{"formula": "Zn3Ga2", "sg": "R-3m", "xc": "MACE-MPA-0 (machine-learned potential)", "lowest zone-center optical phonon frequency (negative if imaginary) [cm-1]": 55.58}
{"formula": "ZnO", "sg": "F-43m", "observed": "ZnO (P63mc): longitudinal speed of sound 5.96 km/s (Voigt-Reuss-Hill average of measured elastic constants); ZnO (ZnO structure, P63mc): transverse speed of sound 2.8 km/s (polycrystal); ZnO (wurtzite, P63mc): Poisson's ratio 0.353 (single crystal, average computed from measured stiffnesses), Debye temperature 416 K (extrapolated to 0 K)", "xc": "PBEsol", "VRH Poisson's ratio": 0.379, "longitudinal sound speed in the polycrystalline material [km/s]": 5.887, "isotropic aggregate V_S [km/s]": 2.603, "Θ_D (elastic) [K]": 384.4}
{"formula": "K3NaMg4Sb4", "sg": "I4mm", "xc": "PBEsol", "ρ [g/cm^3]": 3.301, "average distance from each atom to its closest neighbor [Å]": 3.111, "unit-cell parameter a [Å]": 6.699, "unit-cell parameter c [Å]": 16.25, "average distance from Na to its 13 nearest neighbors [Å]": 3.761, "average distance from K to its 13 nearest neighbors [Å]": 3.785}
{"formula": "GaAl2P2Sb", "sg": "Cm", "xc": "GW (G0W0 from PBE)", "computed smallest direct gap [eV]": 1.453}